| compound | space group | case | method | remark | result | measured |
|---|---|---|---|---|---|---|
| Cs4PdNiAs4 | C2/m | - | PET-OMat-S (machine-learned potential) | - | lowest zone-centre optic mode frequency (negative when imaginary) 35.46 cm⁻¹ | - |
| ordered Sn0.25Ge0.75Se | Pm, monoclinic | - | GW (G0W0 from PBE) | - | computed lowest direct bandgap 1.107 eV | - |
| ThOs2Si2 | I4/mmm, tetragonal | [001] axis strained uniaxially by +1.5% | DFT (r2SCAN) | - | a 4.209 angstrom; unit-cell parameter c 9.904 angstrom; density 12.66 g/cc; ⟨d_NN⟩ 2.573 angstrom; shortest bond length from Th to its first coordination sphere 3.249 angstrom; longest Th–neighbour distance in the first coordination sphere 3.638 angstrom | unstrained ThOs2Si2 (I4/mmm): a = 4.19 Å |
| ordered Ge0.5625Si0.4375 | Pm, monoclinic | (100) plane strained biaxially by -1.2% | DFT (PBEsol) | - | longest Si–neighbour distance in the first coordination sphere 2.402 angstrom; perpendicular strain ε_⊥ along the (100) normal 0.633 % | - |
| TiPtSe4 | P21/m, monoclinic | at the lattice parameters of SnPtSe4 | rev-vdW-DF2 | doubtful | density of states within about 0.4 eV of the Fermi energy 0.365 states/eV per atom | - |
| HfGeO4 | Pmmm | at 5 GPa | DFT (PBEsol) | - | volume 10.8 Å³ per atom | HfGeO4 (I41/a) at ambient pressure: volume = 10.34 Å³/atom (diffraction) |
| inverse spinel magnesium orthostannate | Imma, orthorhombic | - | DFT (PBEsol) | - | volume 11.6 Å³ per atom | - |
| MoCrO6 | Amm2, orthorhombic | (001) plane strained biaxially by -0.75% | MACE-MPA-0 (machine-learned potential) | doubtful: it relaxed to a cell whose proportions differ from the given one's by over 8% | volume 15.9 Å³ per atom | - |
| PbSi4C5 | P3m1, trigonal | - | PBE0 | - | computed lowest direct bandgap 2.578 eV | - |
| Na2KBiF6 | Fm-3m | - | DFT (PBEsol) | - | m_h* (harmonic average over directions) 1.699 m0 | - |
| GaAlNP | R3m, rhombohedral | under 2.5 GPa pressure | DFT (PBEsol) | without LO-TO splitting | highest phonon wavenumber at q = 0 (without LO–TO splitting) 551 cm⁻¹ | - |
| HfMo3N4 | P2/m, monoclinic | - | DFT (PBEsol) | - | density of states within about 0.2 eV of the Fermi energy 0.438 states/eV per atom | - |
| Mg2Hf3O8 | P63mc | - | RPBE | doubtful: it includes the strain energy of another functional's geometry | heat of formation -3.05 eV per atom | - |
| HfZr2N3 | P-3m1, trigonal | (0001) plane strained biaxially by +2% | SevenNet-0 (machine-learned potential) | - | volume 12.3 Å³ per atom | - |
| SrTi2ZrO6 | P4/mmm | - | DFT (r2SCAN) | - | volume 11.5 Å³ per atom | - |
| titanium dioxide (TiO2) | P3221, trigonal | - | GFN1-xTB (tight binding) | - | volume 17.0 Å³ per atom | TiO2 (P42/mnm): volume = 10.40 Å³/atom (diffraction) |